Calculated properties

Q: What does DFT (r2SCAN) give for BaO2 [Pnma] (1.5 GPa)?
A: The cell volume per atom is 16 Å^3/atom.
Experiment gives BaO2 (I4/mmm) at ambient pressure a volume of 16.33 Å³/atom (diffraction).

Task: estimate the DFT-LDA result for TaPbSe2 [P-6m2].
Answer: cell volume per atom 23 Å^3/atom
In experiments on TaPbSe2 (P-6m2), the volume is 23.96 Å³/atom (diffraction).

Task: estimate the SevenNet-0 (machine-learned potential) result for ZrCoAs [P4/nmm].
Answer: cell volume per atom 17 Å^3/atom

Task: estimate the DFT (PBE) result for Au [Fm-3m] (-0.8% uniaxial deformation along [001]).
Answer: cell volume per atom 18 Å^3/atom
As measured, unstrained Au (Fm-3m) has a volume of 16.88 Å³/atom (293 K, diffraction).

Q: What does PET-OMat-S (machine-learned potential) give for CaCd2 [I4/mmm] (remark: doubtful: it relaxed to a cell whose proportions differ from the given one's by over 8%)?
A: The cell volume per atom is 27 Å^3/atom.

Q: What does MACE-MPA-0 (machine-learned potential) give for K2HgSnCl6 [P4/mmm]?
A: The cell volume per atom is 32 Å^3/atom.

Q: What does DFT (PBE) give for BaSrTiPbO6 [Pmm2] (+2.4% (001) biaxial strain)?
A: The cell volume per atom is 15 Å^3/atom.

Task: estimate the DFT (PBE) result for AlTaO4 [C2/m].
Answer: cell volume per atom 12 Å^3/atom
Measurements on AlTaO4 (C2/m) find a volume of 11.73 Å³/atom (diffraction).

Task: estimate the DFT (PBE) result for CoVO4 [Cmmm].
Answer: cell volume per atom 9 Å^3/atom

Task: estimate the SevenNet-l3i5 (machine-learned potential) result for double perovskite Cs2AgInBr6 [Fm-3m] (at 1.5 GPa).
Answer: cell volume per atom 33 Å^3/atom

Q: What does DFT (PBE) give for rock-salt KF?
A: The cell volume per atom is 20 Å^3/atom.
Experimentally, it has a volume of 19.11 Å³/atom (diffraction).

Q: What does rVV10 give for MoVP2 [Imm2]?
A: The cell volume per atom is 14 Å^3/atom.

Task: estimate the DFT (r2SCAN) result for α-quartz SiO2 [P3221] (at 1.5 GPa).
Answer: cell volume per atom 12 Å^3/atom
Experimentally, SiO2 (P3121) at ambient pressure has a volume of 12.62 Å³/atom (diffraction).

Q: What does PET-OMAD-S (machine-learned potential) give for epsilon-Ag3Sn [Pmmn] (-1.5% biaxial strain in the (001) plane)?
A: The cell volume per atom is 18 Å^3/atom.
In the lab, unstrained Ag3Sn (Pmmn) shows a volume of 18.49 Å³/atom (diffraction).

Task: estimate the MACE-MPA-0 (machine-learned potential) result for PdCo3Si4 [R3].
Answer: cell volume per atom 12 Å^3/atom

Q: What does SevenNet-0 (machine-learned potential) give for VNbO4 [P2_1]?
A: The cell volume per atom is 12 Å^3/atom.

Q: What does DFT-LDA give for Y2Ga2AlInN6 [P1] (-1.5% uniaxial deformation along [001])?
A: The cell volume per atom is 13 Å^3/atom.

Task: estimate the PET-MAD-S 1.6 (machine-learned potential) result for spinel CdAl2O4.
Answer: cell volume per atom 11 Å^3/atom

Q: What does DFT (PBEsol) give for cubic Rb3Bi?
A: The cell volume per atom is 44 Å^3/atom.

Task: estimate the PET-OMAD-S+D3(BJ) (machine-learned potential) result for Bi2Sb2Se3STe2 [Pm].
Answer: cell volume per atom 27 Å^3/atom

Q: What does DFT (PBEsol) give for Cd6S3SeTe2 [P3m1] (-0.75% uniaxial deformation along [11-20])?
A: The cell volume per atom is 28 Å^3/atom.

Q: What does r2SCAN+D3(BJ) give for NbReS2Te2 [Pmn21]?
A: The cell volume per atom is 22 Å^3/atom.

Task: estimate the DFT (PBE) result for rutile (TiO2) (+2.4% (100) biaxial strain).
Answer: cell volume per atom 11 Å^3/atom
In experiments on unstrained TiO2 (P42/mnm), the volume is 10.41 Å³/atom (diffraction).

Task: estimate the r2SCAN+D3(BJ) result for WMoS2Se2 [P-6m2] (-0.5% uniaxial strain along [1-100]).
Answer: cell volume per atom 19 Å^3/atom

Q: What does PET-OMAD-S (machine-learned potential) give for ScAlO3 [R32] (-1.5% (10-10) biaxial strain)?
A: The cell volume per atom is 10 Å^3/atom.
In experiments on unstrained ScAlO3 (Pnma), the volume is 9.30 Å³/atom (283 K, diffraction).

Task: estimate the PET-OMat-S+D3(BJ) (machine-learned potential) result for Y6ScGaN8 [C2/m].
Answer: cell volume per atom 13 Å^3/atom

Q: What does DFT (PBE) give for Cr2Nb2C3Sn [P6_3/mmc]?
A: The cell volume per atom is 12 Å^3/atom.

Q: What does SevenNet-0 (machine-learned potential) give for Ga3PAs2 [P3m1] (-0.75% (0001) biaxial strain)?
A: The cell volume per atom is 23 Å^3/atom.

Task: estimate the SevenNet-0 (machine-learned potential) result for NiAl2 [P-3m1] (+1% (0001) biaxial strain).
Answer: cell volume per atom 14 Å^3/atom

Q: What does DFT (PBE) give for tetragonal BaTiO3 (-0.5% uniaxial deformation along [100])?
A: The cell volume per atom is 13 Å^3/atom.
Measurements on unstrained BaTiO3 (P4mm) find a volume of 12.85 Å³/atom (diffraction).

Q: What does DFT (PBEsol) give for PtCoB2 [P2_1/m]?
A: The cell volume per atom is 9 Å^3/atom.

Q: What does DFT (PBEsol) give for YScInN3 [C2/m] (12 GPa)?
A: The cell volume per atom is 12 Å^3/atom.